crystal, space group, case, theory, remark, result, lab value
Li2BaCaP2, P-3m1, -, PBE0, -, calculated smallest direct gap 2.422 eV, -
Mg2CdZn2Se5, R3m, (0001)-plane biaxial strain: +1.5%, DD-r2SCANH, -, calculated smallest direct gap 2.750 eV, -
KLi2P, R-3m, -, GGA-PBEsol, -, electron effective mass 0.23 electron masses, -
Cd5PbSSe5, R3, -, LDA, doubtful: it includes the strain energy of another functional's geometry, formation energy -0.46 eV per atom, -
Sc2O2S, P-3m1, -3% uniaxial strain along [0001], G0W0+BSE, -, binding energy of the lowest direct exciton 0.294 eV; refractive index at 589 nm with excitons 2.374, -
CdPb2S3, Immm, (001)-plane biaxial strain: -0.8%, SCAN, -, calculated band gap 0.74 eV, -
RaSrBr4, R-3m, "+3% biaxial strain parallel to (0001), zero out-of-plane strain", HSE, -, calculated smallest direct gap 5.355 eV, -
MgAlGaO4, Cmc21, -, HSE, -, formation energy -2.55 eV per atom, -
hexagonal zirconium(II) oxide, -, uniaxial [1-100] strain of +0.8%, PET-MAD-S 1.6 (machine-learned potential), -, volume 13.0 Å³ per atom, unstrained ZrO (Fm-3m): volume 12.33 Å³/atom (diffraction)
beta-mercuric sulfide, F-43m, "+3% biaxial strain parallel to (001), zero out-of-plane strain", Stillinger-Weber (force field), -, lowest optical phonon at the zone centre (negative if imaginary) 328.4 cm⁻¹, -
lutetium disilicate, Fd-3m, -, GGA-PBEsol, -, volume 9.8 Å³ per atom, "Lu2Si2O7 (C2/m): volume 12.51 Å³/atom (293 K, diffraction)"
MgSb2F8, C2/m, -, LDA, doubtful: it relaxed to a cell whose proportions differ from the given one's by over 8%, hole mass (harmonic mean over directions) 1.802 m_e, -
Rh3PtGa2, P-3m1, -, GGA-PBEsol, -, volume 13.9 Å³ per atom, -
MgZn3S2Te2, C2, uniaxial [100] strain of -0.8%, mBEEF, -, calculated smallest direct gap 2.286 eV, -
CoCuSn4, P4/mmm, -, r²SCAN, -, lowest optical phonon at the zone centre (negative if imaginary) 67.86 cm⁻¹, -
HfPd3Zn2, P4/mmm, -, GGA-PBEsol, -, volume 15.2 Å³ per atom, -
CsPd2H, Fd-3m, -, r²SCAN, -, formation energy -0.19 eV per atom, -
La3NbO7, Cmcm, -, GGA-PBEsol, -, lowest optical phonon at the zone centre (negative if imaginary) -47.30 cm⁻¹; mean electronic relative permittivity 5.153; long-wavelength refractive index (mean over directions) 2.270, -
AgGa3As2Se2, P-4m2, -, r²SCAN, without LO-TO splitting, highest zone-center phonon 278 cm⁻¹, -
ordered GaP0.75As0.25, P3m1, (11-20)-plane biaxial strain: -0.5%, GGA-PBEsol, -, "energy relative to the unstrained cell 0.575 meV/atom; mean in-plane stress, positive in tension -0.891 GPa", -
rubidium hexafluorotantalate(V), Fm-3m, uniaxial [001] strain of +2%, HSE, -, calculated smallest direct gap 8.786 eV, -
Ga3AlPAs3, Pmm2, +0.5% biaxial strain in the (001) plane, revM06, -, calculated band gap 3.18 eV, -
2H-SiC, P63mc, +3.6% shear strain between [11-20] and [1-100], HSE, -, calculated band gap 3.08 eV, "unstrained SiC (2H, P63mc): band gap 3.2 eV"
Nb5Al3, Cmmm, -, PET-MAD-S 1.6 (machine-learned potential), -, shear modulus (Hill average) 64.82 GPa; Young's modulus (Hill average) 168.5 GPa; Poisson's ratio (Hill average) 0.300; longitudinal speed of sound in a polycrystal 5.856 km/s; transverse speed of sound in a polycrystal 3.130 km/s; elastic Debye temperature 403.9 K, -